DFT (r2SCAN) gives rhombohedral Sc4Pt3Au (No. 166) a nearest neighbours (Sc–Pt) of 2.81 Å and a nearest neighbours (Sc–Au) of 2.88 Å.
r2SCAN+U predicts that triclinic CuV6O15 (No. 1) has a mean Bader basin volume (Cu) of 12.3 Å³, a mean Bader basin volume (V) of 6.8 Å³ and a mean Bader basin volume (O) of 13.7 Å³.
DFT (r2SCAN) gives monoclinic CaYSc2S4 (No. 10) an elastic constant (C44) of 77.3 GPa, an elastic constant (C55) of 77.1 GPa, an elastic constant (C66) of 57.4 GPa, an elastic constant (C15) of -26.2 GPa, an elastic constant (C25) of 27.2 GPa and an elastic constant (C35) of -1.6 GPa.
r2SCAN+U predicts that CaV2O5 (Cmcm) has an electron effective mass of 9.00 electron masses.
DFT (r2SCAN) predicts that tetragonal Sc2FeRh (No. 123) has a colour CIELAB (L*) of 76, a colour CIELAB (a*) of -4, a colour CIELAB (b*) of 6 and a colour CIELAB (C*) of 7.
DFT (r2SCAN) predicts that tetragonal TiPdAg (No. 129) has a volume of 16.2 Å³ per atom.
r2SCAN+U predicts that orthorhombic Co2SiO4 (cobalt(II) orthosilicate) (No. 62) has a shear modulus of 62.0 GPa, a Young's modulus of 163 GPa, a Poisson ratio of 0.32, a density of 4.70 g/cm³, a hydrostatic bulk modulus of 146 GPa and a universal anisotropy index of 0.24. Measurements on it find a shear modulus of 62 GPa (ultrasonic resonance), a Poisson's ratio of 0.316 (olivine, single crystal, 298 K, Hill average of single-crystal constants, resonance), a density of 4.74 g/cm³ (orthorhombic) and a bulk modulus of 150.2 GPa (olivine).
r2SCAN+rVV10 gives orthorhombic RbAuSe (No. 51) an electrons per atom (filled shells, Rb 4p) of 6.0, a band centre from the valence band top (filled shells, Rb 4p) of -11.37 eV, an electrons per atom (filled shells, Au 5d) of 9.6, a band centre from the valence band top (filled shells, Au 5d) of -3.80 eV, an electrons per atom (filled shells, Se 4p) of 4.9 and a band centre from the valence band top (filled shells, Se 4p) of -2.43 eV.
DFT (r2SCAN) gives tetragonal SrPd4Te2 (No. 136) a quadrupole coupling size (Pd) of 27.6 MHz, a highest NQR line (Pd) of 8.29 MHz, a field gradient Vzz (Te) of -39.5 ×10²¹ V/m² and a field gradient's asymmetry (Te) of 0.52.
DFT (r2SCAN) gives monoclinic TiTa2S4 (No. 12) a mean Bader charge (Ti) of 1.57 e, a mean Bader charge (Ta) of 1.53 e and a mean Bader charge (S) of -1.16 e.
DFT (r2SCAN) gives tetragonal Sr2CuZn4Ge3 (No. 115) an absorption of a small sphere in water (400 to 700 nm) of 13 μm²/μm³ and an absorption of a small sphere in water (700 to 1350 nm) of 7.6 μm²/μm³.
DFT (r2SCAN) gives orthorhombic Sc6Ni2Sn (No. 71) a plasma frequency of 1.11 eV, a rms Fermi velocity of 1.59 ×10⁵ m/s, a resistivity times mean free path of 70.3 ×10⁻¹⁶ Ω m², a lowest plasma frequency of 1.08 eV, a highest plasma frequency of 1.14 eV and a resistivity times mean free path along best axis of 63.3 ×10⁻¹⁶ Ω m².
DFT (r2SCAN) gives hexagonal Y3Mg3PdCuAu (No. 174) a calculated band gap with spin-orbit coupling of 0.00 eV.
DFT (r2SCAN) gives cubic CoGaGe (No. 216) an interband ε2 (0.5 eV) of 46, an interband ε2 (0.75 eV) of 17, an interband ε2 (1 eV) of 9.6, an interband ε2 (1.25 eV) of 16, an interband ε2 (1.5 eV) of 16 and an interband ε2 (2 eV) of 12.
r2SCAN shifted to the HSE06 gap predicts that orthorhombic Nd6N3S4Cl (No. 62) (remark: 4f levels left out) has a calculated onset above band gap of 0.07 eV, an onset of direct absorption at 10 per μm of 3.36 eV, a direct absorption at 589 nm of 1.2 per μm and an efficiency of an ideal solar cell 0.5 μm thick by direct absorption of 20.2 %.
r2SCAN+U gives monoclinic BaV(AsO4)2 (No. 12) a bulk modulus of 59 GPa.